First-principles data

Crystal & Symmetry & Functional & Remark & Volume per atom [Å^3/atom] & expt. \\
\hline
AuSnTa6 & Pm-3 & SG4 & - & 17.8 & - \\
Al2NiSr & R3m & DFT-r2SCAN & - & 22.2 & - \\
kotulskite (PdTe) & P63/mmc & DFT-r2SCAN & - & 21.8 & volume 21.17 Å³/atom (diffraction) \\
Sn4PbSTe4 & I4/mmm & DFT-r2SCAN & - & 31.3 & - \\
Pd4Cu2TiY & Pmm2 & SevenNet-l3i5 (machine-learned potential) & doubtful: it relaxed to a cell whose proportions differ from the given one's by over 8% & 16.0 & - \\
AlGa2InPN3 & Cm & DFT-PBEsol & - & 14.1 & - \\
Ni2MoSi3 & R3m & DFT-r2SCAN & - & 13.6 & - \\
Ca4Tl4S4Br3Cl & R3m & r2SCAN+rVV10 & - & 28.7 & - \\
rock-salt aluminum phosphide & Fm-3m & rSCAN & - & 16.0 & - \\
BiKTe2 & R-3m & MACE-MPA-0 (machine-learned potential) & - & 37.8 & - \\
In6CN2 & P-1 & DFT-r2SCAN & - & 17.3 & - \\
Cd5S3Te2 & Imm2 & PET-OMat-S (machine-learned potential) & - & 29.8 & - \\
AgTeSe4 & P2/c & PET-OMAD-S (machine-learned potential) & doubtful: it relaxed to a cell whose proportions differ from the given one's by over 8% & 26.5 & - \\
Ta3Hf4C7 & C2/m & DFT-PBEsol & - & 11.6 & - \\
RhCo3Sb8 & P1 & DFT-PBEsol & - & 20.1 & - \\
Co2AgCu & R3m & DFT-r2SCAN & - & 12.7 & - \\
Yb2O2S (ytterbium oxysulfide) & P-3m1 & DFT-HSE06 & - & 15.3 & - \\
Bi4InAl3Rb4H4 & P3m1 & DFT-PBEsol & - & 28.1 & - \\
AlZn3Ba4 & Pmm2 & DFT-r2SCAN & - & 35.3 & - \\
Ga2Al2PSb3 & Pmm2 & PET-OMat-S (machine-learned potential) & - & 27.6 & - \\
Hg2ZnTe3 & Cmc21 & MACE-MPA-0+D3(BJ) (machine-learned potential) & - & 32.8 & - \\
Zn4Co4ZrHf3 & Cm & PET-OMat-S (machine-learned potential) & - & 15.2 & - \\
Ba4Te3SeS4 & Cm & HSE06+D3 & - & 32.7 & - \\
VSeSN3Cl2 & P-1 & r2SCAN+D3(BJ) & - & 18.6 & - \\